DFT results

TiCoGe (space group P-62m) by GGA-PBEsol -> magnetization M 0.08 μB/atom
Pb3SiC2, neutral Si-on-Pb antisite (SiPb) (next to 1 Si) in a sheet, 24-site supercell by RPBE -> density of electronic states g(E) within roughly 0.4 eV on either side of the Fermi level 0.351 states/eV per atom
CrB-type CaSi (space group Cmcm), (001) surface, 7.7 Å film by LDA -> theoretical band-gap energy 0.00 eV
rhombohedral ordered Ga0.6Al0.4P(11-20) surface (space group R3m, #160), film 7.8 angstroms in thickness by revPBE -> E_vac − E_VBM 5.32 eV
1T-SnSe2, 2D slab, number of layers: 1 by MACE-MPA-0+D3(BJ) (machine-learned potential) -> cleavage energy 0.39 J m⁻²
monoclinic ZrPtS2Te2 (space group Pm, #6) by rev-vdW-DF2 -> atomic volume 23.9 Å³/atom
ferroelectric orthorhombic HfO2(100) surface, film 10.4 angstroms in thickness by GGA-PBE -> E_vac − E_VBM 7.13 eV
monoclinic IrTe2(010) surface (space group C2/m, #12), film 4.0 angstroms in thickness by RPBE -> work function 4.25 eV [experimental value: IrTe2 (P-3m1): work function 5.3 eV (single crystal, (001) face, 298 K, photoemission secondary-electron edge)]
tetragonal InGa2Sb3(100) surface (space group I-4m2, #119), film 8.9 angstroms in thickness by r²SCAN -> E_vac − E_VBM 4.70 eV
monoclinic AuIn (space group Pm, #6) by r²SCAN -> theoretical band-gap energy 0.00 eV [experimental value: AuIn (phase not stated): band gap 0 eV (a metal, no gap)]
rhombohedral InGa2Al2As5(11-20) surface (space group R3m, #160), film 8.2 angstroms in thickness by HSE06+D3(BJ) -> theoretical band-gap energy 1.77 eV
tetragonal ordered Ge0.5Si2.5N4 (space group I-4, #82), Si-site Al (AlSi) (site 2 of 2), 1 of 10 replaced by r²SCAN -> theoretical widest DOS gap near the Fermi level EF 3.532 eV, theoretical HOMO-LUMO energy gap ΔEHL 0.000 eV